Computed values

Calculations on K2ICl (P4/mmm) with DFT (PBEsol) yield an average volume per atom of 37.7 A^3/atom. Calculations on NiAs-type PtSn (P63/mmc) with DFT (LDA) yield an average volume per atom of 19.6 A^3/atom. Experiment gives it a volume of 19.81 Å³/atom (diffraction). Calculations on low quartz (SiO₂) (under biaxial strain of -2.4% in the (0001) plane) with DFT (PBE) yield a calculated minimum vertical band gap of 6.541 eV. Experimentally, unstrained SiO2 (P42/mnm) has an optical gap of 8.75 eV (single crystal, 290 K, optical absorption threshold). With DFT (PBEsol), we obtain for antifluorite Na₂Te a Hill-averaged shear modulus G_H of 11.33 GPa, an isotropic Young's modulus in the Voigt–Reuss–Hill (VRH) scheme of 28.64 GPa, a C11 of 34.28 GPa, a C12 of 13.18 GPa, a C44 of 11.89 GPa and a highest phonon frequency at q = 0 for the cell used in the calculation of 200.4 cm^-1. With DFT (PBEsol), we obtain for C1 Li2 N2 (I4/mmm) (at a pressure of 6 GPa) a C44 of -3.62 GPa. Calculations on D022 VAl₃ (uniaxial strain ε = -2.4% along [110]) with DFT (r2SCAN) yield a wavenumber of the lowest-lying optical phonon at the Brillouin zone centre (negative if imaginary) of 232.1 cm^-1. Calculations on Al2 N3 Sc1 (P3m1) (lattice parameters set to GaAl₂N₃ values) with DFT (PBEsol) yield a calculated band-gap energy of 2.84 eV. Calculations on rock salt BaSe (Fm-3m) (uniaxial strain ε = -0.5% along [110]) with vdW-DF-C09 (remark: doubtful) yield an electron effective mass of 0.36 m0. With DFT (PBEsol), we obtain for HfZr2N3 (P-3m1) an average volume per atom of 11.7 A^3/atom. With DFT (PBEsol), we obtain for Pd (at a pressure of 2 GPa) a λ of 0.337 and a conduction-electron mean free path at room temperature of 7.802 nm. With DFT (r2SCAN), we obtain for Be2 P2 Pb1 (P-3m1) an E_form of -0.17 eV/atom. Calculations on B2NP (P3m1) with hybrid DFT (HSE06) yield a calculated band-gap energy of 1.12 eV. Calculations on Be1 S2 Zn1 (P3m1) (uniaxial strain ε = +3% along [0001]) with PET-OMAD-S (machine-learned potential) yield an average volume per atom of 17.0 A^3/atom. With DFT (PBEsol), we obtain for Al1 Ge1 Na1 (P4/nmm) a density of states N(E) averaged over approximately E_F ± 0.2 eV of 0.149 states/eV per atom, a free-carrier plasma energy averaged over all directions of 1.895 eV, a basal-plane Drude plasma energy ħω_p of 2.301 eV, an unscreened plasma frequency along c of 0.431 eV, a bulk resistivity × MFP, directional mean of 66.23 10⁻¹⁶ Ω m² and a ρλ perpendicular to the c-axis of 46.31 10⁻¹⁶ Ω m². With PET-OMat-S (machine-learned potential), we obtain for rock-salt CaSe (Fm-3m) a Tr(κ_L)/3 at room temperature of 13.06 W/m-K and a Tr(κ_L)/3 at room temperature with zero isotopic mass variance of 14.18 W/m-K. Calculations on Cu1 Ir1 Mo2 (Pmm2) with DFT (PBEsol) yield a density of states N(E) averaged over approximately E_F ± 0.2 eV of 0.684 states/eV per atom, a ⟨v_F⟩ of 3.934 10⁵ m/s, a Hill-averaged shear modulus G_H of 119.1 GPa, an isotropic Young's modulus in the Voigt–Reuss–Hill (VRH) scheme of 313.6 GPa, a free-carrier plasma energy averaged over all directions of 5.160 eV and a bulk resistivity × MFP, directional mean of 8.991 10⁻¹⁶ Ω m². Calculations on C2 Si1 W1 (P-4m2) with MACE-MPA-0 (machine-learned potential) yield an average volume per atom of 11.6 A^3/atom. With DFT (r2SCAN), we obtain for rock salt CsF (Fm-3m) (under biaxial strain of -1% in the (001) plane) an electron effective mass of 0.59 m0. With AM05, we obtain for Au1 Cu2 In1 (P-3m1) an average volume per atom of 15.8 A^3/atom. Calculations on 1T-PdTe₂ (under biaxial strain of -2.4% in the (0001) plane) with DFT (PBEsol) yield a resistivity ρ at 300 K of 17.5 micro-ohm cm. Measurements on unstrained PdTe2 (CdI2 type, P-3m1) find a resistivity of 60 μΩ cm (ceramic, 300 K, electrical resistivity). With DFT (PBEsol), we obtain for C2 Hf1 Si1 (R3m) (uniaxial strain ε = -1% along [0001]) a total energy per atom referenced to zero strain of 1.386 meV/atom and a uniaxial stress (tension positive) of -3.221 GPa. Calculations on half-Heusler LiZnAs (F-43m) with DFT (PBEsol) yield a compression modulus of 60 GPa. Calculations on α-Zr with WC yield an average volume per atom of 22.6 A^3/atom. Experimentally, it has a volume of 23.28 Å³/atom (diffraction). Calculations on C54-TiSi₂ (at a pressure of 4 GPa) with PET-OMAD-S (machine-learned potential) yield a Hill-averaged shear modulus G_H of 108.3 GPa, an isotropic Young's modulus in the Voigt–Reuss–Hill (VRH) scheme of 263.9 GPa, a Poisson's ratio (Hill) of 0.218, an isotropic aggregate V_P of 8.364 km/s, a v_t (polycrystal) of 5.022 km/s and a Debye temperature (elastic) of 696.2 K. In experiments on TiSi2 (Fddd) at ambient pressure, the shear modulus is 116.9 GPa (single crystal, Hill average of Nakamura's measured elastic constants), the Young's modulus is 265 GPa, the Poisson's ratio is 0.188 (single crystal, Hill average of Nakamura's measured elastic constants), the longitudinal speed of sound is 8.629 km/s (single crystal, Hill average of Nakamura's measured single-crystal elastic constants), the transverse speed of sound is 5.345 km/s (single crystal, Hill average of Nakamura's measured single-crystal elastic constants) and the Debye temperature is 662 K (single crystal, calorimetric, T^3 term of the specific heat).